DFT results

L1₂-ordered AgPt$_{3}$ was studied in r2SCAN+rVV10, where its mean atomic volume equals 15.5 Å³/atom. Measurements on it find a volume of 14.83 Å³/atom (diffraction).

ZrTiCl6 in P-31m was studied in PET-OMat-S (machine-learned potential) (remark: doubtful: it includes the strain energy of another functional's geometry), where its ΔH$_{f}$ equals -1.89 eV per atom.